DFT results

1. VTe in R-3m: r²SCAN+rVV10 average volume per atom 22.8 Å3/atom [experiment: VTe (P63/mmc): volume 20.61 Å³/atom (diffraction)]
2. Eu2Cs3F9 in P-3m1: the Hubbard-I limit (on PBEsol, with multiplets scaled to measurement) charge transfer energy ΔCT from the occupied bands to the 4f shell 4.67 eV, Hubbard-I lanthanide valency 3
3. Ni3V2O6 in P-1: r²SCAN+U formation enthalpy -1.75 eV/atom
4. Ru2B3 in P63/mmc, (11-28) surface: DFT (r2SCAN) surface energy γ 3.06 J/m^2